First-principles data

Within PBEsol, BaAuIn2Si (#107) is found to have an ab-plane ρ × λ of 16.39 10⁻¹⁶ Ω m², a ρ × λ parallel to the c axis of 41.23 10⁻¹⁶ Ω m², a ν (Hill average) of 0.296, a longitudinal wave velocity of the polycrystalline aggregate of 3.546 km s⁻¹, a transverse acoustic velocity v_T in polycrystalline form of 1.908 km s⁻¹ and a Debye temperature Θ_D from the average sound velocity of 218.6 K. SrInFeF6 (#156) was studied in SevenNet-0 (machine-learned potential), where its Voigt–Reuss–Hill shear modulus equals 10.65 GPa, its Young's modulus E in the Hill approximation equals 30.03 GPa, its stiffness matrix element C11 equals 81.44 GPa, its stiffness matrix element C12 equals 41.90 GPa, its stiffness matrix element C13 equals 43.35 GPa and its stiffness matrix element C33 equals 83.07 GPa. As measured, unstrained GaS (3-layer polytype, R-3m) has a = 3.605, c = 23.45 Å (powder X-ray diffraction). As measured, unstrained GaS (hexagonal, P63/mmc) has a density of 3.75 g/cm³. Within r²SCAN+D3(BJ), GaS (#166) (-2% strain applied along the [11-20] axis) is found to have a c-axis lattice parameter of 23.25 Å, a density ρ of 3.977 g/cm³, a mean nearest-neighbour distance of 2.316 Å, a smallest first-neighbour distance of sulfur of 2.316 Å, a longest S bond length in the first coordination shell of 2.330 Å and a ⟨ε_⊥⟩ of 0.407 %. Within r²SCAN+D3(BJ)-ATM, BaCF (#12) (+2.4% equibiaxial strain in (001)) (remark: without LO-TO splitting) is found to have a top zone-centre optical mode of 1908 cm^-1. AlSbSiS (#156) was studied in PBEsol+D3 (remark: doubtful), where its electron band mass equals 0.47 m₀. Rh2Cd3AuZn6 (#107) was studied in PET-OMat-S (machine-learned potential), where its average volume per atom equals 16.5 Å³ per atom. As measured, Sr2TiO4 (I4/mmm) has a = 3.88, c = 12.6 Å (K2NiF4 type, X-ray diffraction) and a density of 4.7 g/cm³. Ruddlesden-Popper Sr2TiO4 (I4/mmm) was studied in r2SCAN, where its length of lattice vector a equals 3.889 Å, its c-axis lattice parameter equals 12.59 Å, its density ρ equals 5.011 g/cm³, its mean nearest-neighbour distance equals 2.109 Å, its smallest first-neighbour distance of strontium equals 2.477 Å and its longest Sr bond length in the first coordination shell equals 2.754 Å. V3NbN4 (#25) was studied in r2SCAN, where its density of states within about 0.2 eV of the Fermi energy equals 0.123 states/eV per atom.